When Li2In2SiSe6 (Cc) is calculated with r2SCAN+rVV10, the ΔEf is -0.9 eV atom⁻¹. We ran DFT (PBEsol) on D023 HfAl3 (I4/mmm) and found that its ΔEf is -0.4 eV atom⁻¹. In experiments on it, the formation enthalpy is -148 kJ/mol (powder, 300 K, high-temperature direct drop calorimetry). When Na2VO3 (Pnma) is calculated with DFT (r2SCAN), the calculated band-gap energy is 1.4 eV. We ran r2SCAN+rVV10 on CsDy5S8 (C2/m) and found that its shear modulus G is 24 GPa and its Young's modulus (Y) is 61 GPa.